Computed values

PET-OMAD-S (machine-learned potential) run on Hf4 Mg3 Zr2 (P-1, #2) finished: formation energy = 0.07 eV/atom
LDA run on B2PSb (R3m) finished: formation energy = 0.11 eV/atom
r²SCAN run on Fe1 Mn2 Ti3 (P4/mmm, #123), +3% (001) biaxial strain (remark: doubtful) finished: density of states within about 0.2 eV of the Fermi level = 1.069 states/eV per atom, spin polarisation near the Fermi level = -39.41 %, largest spin moment on one atom = 2.782 μB, energy relative to the unstrained cell = 13.11 meV/atom, mean in-plane stress, positive in tension = 3.066 GPa
PET-OMAD-S (machine-learned potential) run on MgPb4TeS3Se (Cm) finished: bulk modulus = 46 GPa
PBEsol run on orthorhombic nickel monogermanide finished: volume = 13.1 Å³/atom; vs measured: volume = 13.40 Å³/atom (diffraction)
r²SCAN+D3(BJ)-ATM run on Zn2HfO4 (C2/m), -0.5% biaxial strain in the (010) plane finished: energy relative to the unstrained cell = 0.418 meV/atom, mean in-plane stress, positive in tension = -1.058 GPa
PBEsol run on Ir1 Ru1 Sr4 (P4/mmm, #123) (remark: doubtful: the cell and its end members may not have kept one structure) finished: energy of mixing from Sr2Ir and Sr2Ru in the Fm-3m structure = -4.399 meV/atom
AM05+SOC run on B2 Co1 Ir1 Sr1 (I-4m2, #119) finished: density of states within about 0.2 eV of the Fermi level = 0.222 states/eV per atom
r²SCAN+D4 run on Al1 I1 O6 Ra1 (P312, #149) finished: computed smallest direct gap = 3.577 eV
optB88-vdW run on AgBTeSe (I212121) (remark: doubtful: it includes the strain energy of another functional's geometry) finished: energy of mixing from AgBSe2 and AgBTe2 in the I-42d structure = 5.147 meV/atom
HSE06 run on CdGaSbSe (R3m), -2% biaxial strain in the (0001) plane finished: volume = 28.1 Å³/atom
r²SCAN+D3(BJ)+SOC run on Au1 Ge2 Zr1 (P4/nmm, #129) finished: formation energy = -0.47 eV/atom
r²SCAN+rVV10 run on CoC2N2S2 (C2/m), at 1 GPa finished: lowest optical phonon at the zone centre (negative if imaginary) = 148.3 cm⁻¹
PET-OMat-S (machine-learned potential) run on Ge2 Ni6 Si1 (P-62m, #189) finished: volume = 11.7 Å³/atom
HSE06 run on Ge5 Se5 Sn1 Te1 (P3m1, #156), at 1.5 gigapascals finished: change in volume = -3.954 %
PBEsol run on Co1 P4 Pt1 W2 (P-3m1, #164) (remark: without LO-TO splitting) finished: highest zone-center phonon frequency = 403 cm-1
LDA run on Ge4C (C2/m) finished: volume = 17.2 Å³/atom
r²SCAN run on SnGe12Si3 (P3m1), -3% biaxial strain in the (0001) plane finished: volume = 21.8 Å³/atom
r²SCAN run on Ca2 Sb2 Sr1 (P-3m1, #164) finished: volume = 36.5 Å³/atom
r²SCAN+D3(BJ) run on BaMg2O3 (Immm), at 8 GPa (remark: without LO-TO splitting) finished: highest zone-center phonon frequency = 599 cm-1
HSE06 run on Ge2 Sn1 Te2 Ti1 (P4mm, #99), uniaxial strain ε = -1.2% along [001] finished: volume = 22.1 Å³/atom
HSE06 run on Ag2 Hf1 Mg1 (Fm-3m, #225) finished: density of states within about 0.2 eV of the Fermi level = 0.388 states/eV per atom, mean Fermi velocity = 6.790 10⁵ m/s
PBEsol run on N3 Ta1 V2 (P4/mmm, #123) (remark: without LO-TO splitting) finished: highest zone-center phonon frequency = 689 cm-1
PBE0 run on InAl3Sb4 (Pmm2) finished: computed band gap = 2.16 eV
MACE-MPA-0 (machine-learned potential) run on Cs6 O1 Te2 (Fm-3m, #225) finished: volume = 44.5 Å³/atom
PBEsol run on Be1 Na1 Sb1 (P6_3/mmc, #194) finished: formation energy = -0.16 eV/atom
PBEsol run on C3 Ge1 Pb3 Sn1 (Amm2, #38) finished: density of states within about 0.2 eV of the Fermi level = 0.184 states/eV per atom, shear modulus (Hill average) = 31.31 GPa, Young's modulus (Hill average) = 82.69 GPa, Poisson's ratio (Hill average) = 0.321, longitudinal speed of sound in a polycrystal = 3.735 km/s, transverse speed of sound in a polycrystal = 1.919 km/s
r²SCAN run on Al2NP (R3m), -4.5% biaxial strain in the (0001) plane finished: volume = 13.9 Å³/atom
HSE06 run on In4S2Te3Se (P1) (remark: without LO-TO splitting) finished: highest zone-center phonon frequency = 343 cm-1
PET-OMAD-S+D3(BJ) (machine-learned potential) run on Au1 Br1 Se1 (P-1, #2) finished: volume = 24.8 Å³/atom; vs measured: Au1 Br1 Se1 (Pnma): volume = 25.44 Å³/atom (diffraction)
WC run on Sn1 Ti2 (P6_3/mmc, #194) (remark: doubtful) finished: density of states within about 0.2 eV of the Fermi level = 0.604 states/eV per atom
r²SCAN+SOC run on Au1 Ba1 Ca1 Ga1 (R3m, #160), lattice parameters set to BaCaIrGa values finished: computed band gap = 0.00 eV